Simulation summary

| Crystal | Symmetry | System | experiment | Theory | Calculated energy band gap [eV] |
|---|---|---|---|---|---|
| Ba2CaReS6 | I4/m, tetragonal | - | - | DFT-PBEsol | 0.00 |
| WSeS | Cm | +1% biaxial strain in the (001) plane | WSeS (P3m1): optical gap 1.89 eV (film, 1 layer, 4 K, reflectance contrast and photoluminescence) | HSE06@PBE | 1.34 |
| cubic ZrO2 | Fm-3m, cubic | - | band gap 5.8 eV (cubic fluorite, indirect) | GW (G₀W₀@LDA) | 5.12 |
| Hf3TiO8 | I-42m | - | - | PBE+SOC | 3.41 |